Simulation summary

Calculations on SnZrF8 [Cmmm, #65] with r²SCAN+rVV10 yield an energy of formation of -3.31 eV/atom.

Calculations on Be2V3F13 [R-3m] with HSE06, on the structure from r²SCAN+U yield an electronic permittivity in HSE06 of 1.71.

Calculations on LiCrTaO6 [P-421m] with r²SCAN yield an energy of formation of -2.29 eV/atom.

Calculations on Nb2BN [Cmcm, #63] with GGA-PBE yield a net moment of 0.00 μB/atom.

With r²SCAN, we obtain for elpasolite InKRb2F6 an electronic permittivity by r2SCAN of 2.02.

With r²SCAN+rVV10, we obtain for Au2CuRbTe2 [Cmme, #67] a density of 7.82 g/cm³, an energy above competing phases of 60 meV/atom and a cohesive energy of 3.26 eV/atom.

Calculations on MnCuKF6 [I4/mmm, #139] with HSE06 yield a band gap by HSE06 of 1.22 eV.

Calculations on Er2Re2BeSi3 [Cmcm] with r²SCAN yield a volume of 16.3 Å³/atom.

With HSE06, we obtain for ScAgRb2F6 [Fm-3m, #225] a calculated band gap of 5.22 eV.

Calculations on LuHoS3 [R32, #155] with r²SCAN+rVV10 yield an energy of formation of -2.26 eV/atom.

With r²SCAN, we obtain for TaNbCo [Fmmm] a volume of 15.3 Å³/atom.

Calculations on NaB3O5 [P21] with GGA-PBE yield a volume of 11.1 Å³/atom. When NaB3O5 (P21/c) is measured, the volume is 11.12 Å³/atom (diffraction).

With r²SCAN+rVV10, we obtain for NiS3 [Im-3] a net moment of 0.00 μB/atom.

Calculations on Li2HfTeO6 [R3] with r²SCAN yield a net moment of 0.00 μB/atom.

With r²SCAN, we obtain for Be2FeTiGe [I4/mmm, #139] a calculated band gap of 0.00 eV.

With GGA-PBE, we obtain for Mn2NCl [R-3m, #166] a calculated least direct gap of 1.12 eV.

Calculations on Sr2FeSbO6 [Cmmm] with r²SCAN+U yield an energy of formation of -2.43 eV/atom.

With r²SCAN, we obtain for W2Hf7C8 [P-3m1, #164] (no spin) a density of 13.46 g/cm³, a cohesive energy of 8.01 eV/atom and a states at Fermi level of 0.17 per eV per atom.

With GGA-PBE, we obtain for TlPdTb [P-62m, #189] a volume of 22.8 Å³/atom. Measurements on it find a volume of 21.80 Å³/atom (diffraction).

Calculations on Zn3NiO4 [Pm-3m] with GGA-PBE yield an energy of formation of -1.10 eV/atom.

Calculations on KAlPCl7 [R3] with GGA-PBE yield an energy of formation of -1.35 eV/atom.

Calculations on LiMnO5P [C2/c, #15] with r²SCAN yield an energy of formation of -2.27 eV/atom.

With r²SCAN+rVV10, we obtain for RbPbCl3 [Pnma] a density of 4.44 g/cm³, an energy above competing phases of 14 meV/atom and a cohesive energy of 3.38 eV/atom.

Calculations on TcTiRa2O6 [Amm2, #38] with r²SCAN+rVV10 yield a density of 8.57 g/cm³, an energy above competing phases of 11 meV/atom and a cohesive energy of 6.08 eV/atom.

Calculations on Mo3S4 [P-1, #2] with r²SCAN yield an energy of formation of -0.75 eV/atom.

Calculations on γ-cobalt(II) metavanadate [P-1, #2] with r²SCAN+U yield a density of 4.28 g/cm³ and an energy above competing phases of -3 meV/atom.

With GGA-PBE, we obtain for ThAs2 [P4/nmm] an energy of formation of -1.05 eV/atom.

Calculations on AgBO2 [P21/c] with TASK yield a calculated excess of the least direct gap over the band gap in TASK of 0.00 eV.

Calculations on (S4Br2)(BBr3)2 [P1] with r²SCAN+D4 yield a volume of 32.4 Å³/atom.

With GGA-PBE, we obtain for Rh2Fe3Y [P6/mmm, #191] a largest atomic moment of 2.57 μB, a magnetisation of 0.00 T, a size of the spin polarisation at Fermi level of 0.0 % and a lead of parallel spins over the best other order of -53 meV per magnetic atom.

With r²SCAN+rVV10, we obtain for In2CuAsSe2 [I-4m2, #119] a density of 5.71 g/cm³, an energy above competing phases of 10 meV/atom, a cohesive energy of 3.45 eV/atom and a states at Fermi level of 0.00 per eV per atom.

Calculations on AuLu2KO4 [P-3m1, #164] with r²SCAN+rVV10 yield a calculated band gap of 3.00 eV.